When S₈Tl₂Zn₅ in I-4m2, No. 119 is calculated with DFT (r2SCAN), the lowest optical phonon at the zone centre (negative if imaginary) is 39.42 cm⁻¹, the mean lattice thermal conductivity at 300 K is 5.381 W/(m K), the lattice thermal conductivity across the c axis at 300 K is 5.158 W/(m K), the lattice thermal conductivity along the c axis at 300 K is 5.828 W/(m K) and the mean lattice thermal conductivity at 300 K with a single isotope of each element is 5.463 W/(m K).

When Ag2ZnSiS2Te2 in Fmm2 is calculated with vdW-DF-cx (remark: doubtful: it includes the strain energy of another functional's geometry), the formation energy is -0.2 eV/atom.

We ran r²SCAN+D3(BJ) on BrCl₅Sc₂ in P1, No. 1 and found that its volume is 27 Å³/atom.

We ran DFT (PBEsol) on Ge₂MgNdPt in I-4m2, No. 119 and found that its formation energy is -0.8 eV/atom.

When Co2FeAl in Fm-3m (-3.6% uniaxial strain along [001]) is calculated with DFT (r2SCAN) (remark: without LO-TO splitting), the highest zone-center phonon frequency is 379 cm-1.

We ran PET-OMAD-S+D3(BJ) (machine-learned potential) on S₂Se₄Sn₂Zr in C2/m, No. 12 and found that its formation energy is -0.7 eV/atom.

When AgBa₂Sr in P4mm, No. 99 (in the Ba₂SrZn lattice) is calculated with hybrid DFT (HSE06), the density of states within about 0.2 eV of the Fermi level is 1.003 states/eV per atom and the mean Fermi velocity is 2.802 10⁵ m/s.

We ran hybrid DFT (HSE06) on CNb₂Si₂Sr in P4/mmm, No. 123 and found that its density of states within about 0.2 eV of the Fermi level is 0.308 states/eV per atom, its shear modulus (Hill average) is 84.28 GPa, its Young's modulus (Hill average) is 210.6 GPa, its elastic constant C11 is 299.8 GPa, its elastic constant C12 is 113.8 GPa and its elastic constant C13 is 60.47 GPa.

We ran PET-OMAD-S (machine-learned potential) on AsBeRb in P-6m2, No. 187 (remark: without LO-TO splitting) and found that its highest zone-center phonon frequency is 527 cm-1.

When AlGePt₅ in P4/mmm, No. 123 is calculated with optB88-vdW, the density of states within about 0.2 eV of the Fermi level is 0.475 states/eV per atom.

We ran hybrid DFT (HSE06) on AuNbTi in P-3m1, No. 164 and found that its density of states within about 0.2 eV of the Fermi level is 0.383 states/eV per atom.

We ran PET-MAD-S 1.6 (machine-learned potential) on Ge₂Si₄Ta₂W in C222, No. 21 and found that its formation energy is -0.3 eV/atom.

We ran DFT (r2SCAN) on AlCaZn in F-43m, No. 216 and found that its volume is 24 Å³/atom.

We ran HISS on AgBaCuSr in F-43m, No. 216 and found that its volume is 32 Å³/atom.

When ScInAl2N4 in C2/m is calculated with DFT (PBEsol), the shear modulus (Hill average) is 144.9 GPa, the Young's modulus (Hill average) is 357.4 GPa, the Poisson's ratio (Hill average) is 0.233, the longitudinal speed of sound in a polycrystal is 8.649 km/s and the transverse speed of sound in a polycrystal is 5.105 km/s.

When Ga₂Hf₂MoV in P-4m2, No. 115 is calculated with HISS, the calculated band gap is 0.0 eV.

When monoclinic disilver carbonate (+1.5% shear deformation between [001] and [010]) is calculated with r²SCAN+rVV10+SOC, the calculated band gap is 0.8 eV. Experimentally, Ag2CO3 (P21/m) has an optical gap of 2.36 eV (from a Tauc plot for an indirect gap, at an unstated temperature, by diffuse reflectance, on a powder).

We ran SevenNet-0 (machine-learned potential) on PtTeY₂ in R-3m, No. 166 and found that its shear modulus (Hill average) is 24.52 GPa, its Young's modulus (Hill average) is 65.67 GPa, its elastic constant C11 is 93.24 GPa, its elastic constant C12 is 46.83 GPa, its elastic constant C13 is 57.59 GPa and its elastic constant C33 is 107.6 GPa.

We ran DFT (r2SCAN) on L12 TiIr3 in Pm-3m (+2% biaxial strain in the (001) plane, other dimensions held) and found that its density of states within about 0.2 eV of the Fermi level is 0.685 states/eV per atom, its mean Fermi velocity is 4.703 10⁵ m/s, its energy relative to the unstrained cell is 24.33 meV/atom and its mean in-plane stress, positive in tension is 12.89 GPa.

When HgMgTe₂ in Pmn2₁, No. 31 (in the MgCdTe₂ lattice) is calculated with HISS, the calculated band gap is 1.6 eV.

We ran PBEsol on HSE06 bands with spin–orbit coupling on InN₄Sc₃ in Cmmm, No. 65 and found that its electron mobility at 300 K (mean over directions) is 375.8 cm²/(V s), its electron mobility at 300 K (in the strained plane, on average) is 305.4 cm²/(V s), its electron mobility at 300 K (normal to the strained plane) is 516.4 cm²/(V s), its hole mobility at 300 K (mean over directions) is 89.99 cm²/(V s), its hole mobility at 300 K (in the strained plane, on average) is 95.81 cm²/(V s) and its hole mobility at 300 K (normal to the strained plane) is 78.35 cm²/(V s).

When AuLaPdY in F-43m, No. 216 is calculated with vdW-DF-C09, the density of states within about 0.2 eV of the Fermi level is 0.821 states/eV per atom and the mean Fermi velocity is 4.460 10⁵ m/s.

We ran DFT (PBEsol) on CoMo₂ in I4/mcm, No. 140 and found that its density of states within about 0.2 eV of the Fermi level is 1.032 states/eV per atom, its shear modulus (Hill average) is 120.1 GPa, its Young's modulus (Hill average) is 316.0 GPa, its elastic constant C11 is 429.6 GPa, its elastic constant C12 is 228.1 GPa and its elastic constant C13 is 195.0 GPa.

We ran DFT (PBEsol) on Au₂In₂SeTe₃ in P1, No. 1 and found that its formation energy is -0.2 eV/atom.